{"compound": "zirconium(III) nitride (ZrN)", "system": "slab cut parallel to the (10-10) plane, around 8 angstroms thick, outermost nitrogen swapped out for arsenic", "method": "PBEsol", "nearest-neighbor distance averaged over all atoms [Å]": 2.342, "separation of the outermost nuclei along the surface normal [Å]": 8.912, "nearest-neighbour distance from a substitution site to the rest of the slab [Å]": 2.760}
{"compound": "cubic perovskite barium zirconium oxide", "system": "neutral interstitial hydrogen atom (H_i), cell size N_atoms = 35", "method": "PBEsol", "calculated widest gap in the density of states around EF [eV]": 3.214, "calculated HOMO-LUMO energy gap ΔEHL [eV]": 0.000, "observed": "undoped BaZrO3 (perovskite, Pm-3m): band gap 5.0 eV (powder, optical spectroscopy)"}
{"compound": "Sc2InN3", "space_group": "C2/m", "system": "neutral In vacancy, 24-atom cell, from the pure elements", "method": "PBE", "formation energy [eV]": 4.58}
{"compound": "Ag", "space_group": "R-3m", "system": "(0001) surface, 21.3 Å film", "method": "EAM (force field)", "surface energy γ [J/m²]": 0.62, "observed": "Ag (Fm-3m): mean surface energy 1.13 J/m² (solid-vapor interface)"}
{"compound": "zinc-blende GaAs", "space_group": "F-43m", "system": "(110) surface, 8.0 Å film", "method": "PBE", "remark": "doubtful: it includes the strain energy of another functional's geometry", "surface energy γ [J/m²]": 0.56, "observed": "surface energy 0.86 J/m² (zinc-blende, (110) face)"}
{"compound": "SnCSi22", "space_group": "Amm2, No. 38", "method": "r2SCAN", "ΔEf [eV atom⁻¹]": 0.08}
{"compound": "tungsten(IV) sulfide (WS2)", "space_group": "P63/mmc, No. 194", "system": "two-dimensional (2D) nanosheet, 2-layer", "method": "r²SCAN+rVV10", "ionisation energy [eV]": 5.54, "observed": "WS2 (R3m): ionisation energy 5.74 eV (film, 1 layer)"}
{"compound": "Ta2NbCN2", "space_group": "Amm2, No. 38", "method": "PET-OMAD-S (machine-learned potential)", "bulk modulus [GPa]": 287}
{"compound": "(001) m-zirconium(IV) oxide surface", "system": "10.6 Å slab", "method": "HSE06@PBE", "ionisation energy [eV]": 8.37}
{"compound": "Mg2CdZnS4", "space_group": "R3m", "system": "Sb substituting for S (next to 1 Mg and 3 Zn), 1 in 16", "method": "r2SCAN", "remark": "doubtful: the moment doesn't fit the electron count, so bands are partly filled on this k-mesh", "net μ_spin per cell [μ_B]": 0.783, "maximum spin magnetic moment on a single atom [μ_B]": 0.210}
{"compound": "(100) ordered Hf0.75Zr0.25N surface", "space_group": "Imm2, No. 44", "system": "4.7 Å slab", "method": "LDA", "average DOS within approximately ±0.2 eV of the Fermi level [states/eV per atom]": 0.623}
{"compound": "Sn3S4Se2", "space_group": "Cm", "method": "PET-OMat-S+D3(BJ) (machine-learned potential)", "ΔEf [eV atom⁻¹]": -0.48}